formula; symmetry; system; functional; theoretical bandgap [eV]; lab value
FrKGaAgCl6; F-43m; on the lattice of FrKScAgCl6; PBEsol; 0.80; -
SbSe2; C2, monoclinic; -; r²SCAN+D3(BJ); 0.87; -
AgTi2; I4/mmm, tetragonal; uniaxial [100] strain of -0.75%; HSE06; 0.00; -
Li3BrI2; Imm2, orthorhombic; -; PBEsol; 4.15; -
BiS2; C2/m, monoclinic; at a pressure of 1 GPa; HSE06; 1.76; BiS2 (monoclinic high-pressure phase, C2/m): band gap 1.1 eV (powder, UV-Vis-NIR spectroscopy)
AlTa; P4/mmm, tetragonal; in the unit cell of TaRu; LDA; 0.00; unstrained AlTa (phase not stated): band gap 0 eV (metallic, no gap)
double perovskite RuLuBa2O6; -; Fm-3m starting geometry; HSE06; 2.07; -
CdPbF4; P4/mmm, tetragonal; -; HSE06; 4.49; -
Pt12Mo; Im-3, cubic; -; PBEsol+DMFT; 0.00; -
AlB2N2As; Fmm2, orthorhombic; -; TASK; 2.10; -
Zn2SiO4-V; Imma; -; LDA; 2.50; Zn2SiO4 (willemite, R-3): band gap 5.4 eV
Ta4AuC2As; P-6m2; +1.6% biaxial strain in the (0001) plane, other dimensions held; r²SCAN+rVV10; 0.00; -
AlLu4SiNO8; P21/c, monoclinic; -; PBEsol; 3.55; -
VAgO3; C2/m, monoclinic; in the unit cell of AgTaO3; PBEsol+DMFT; 1.17; -
ordered Sc0.6In0.2Ga0.2N; Imm2, orthorhombic; -1.5% (001) biaxial strain; r2SCAN; 1.28; -
Pt2VS6; P-3m1, trigonal; at a pressure of 4 GPa; HSE12s; 0.00; -